Calculated properties

1. monoclinic In₅Ag₄Au₃ in #8: DFT-r2SCAN density of states within about 0.4 eV of the Fermi level 0.277 states/eV per atom
2. MoCrBi4 in C2: revTPSS density of states within about 0.4 eV of the Fermi level 0.735 states/eV per atom, largest spin moment on one atom 3.239 μB
3. monoclinic Nb₄Ti₄C₅ in #8, +1.2% (001) biaxial strain: DFT-PBE density of states within about 0.4 eV of the Fermi level 0.481 states/eV per atom, energy relative to the unstrained cell 4.017 meV/atom, mean in-plane stress, positive in tension 4.072 GPa
4. orthorhombic AuTi in #51, under 9 GPa: DFT-PBEsol density of states within about 0.4 eV of the Fermi level 1.033 states/eV per atom, spin polarisation near the Fermi level 4.85 %, largest spin moment on one atom 0.262 μB; vs measured: AuTi (Pmma): ordered moment 0.15 μB (for Ti, at 2 K, by neutron diffraction, on a polycrystal)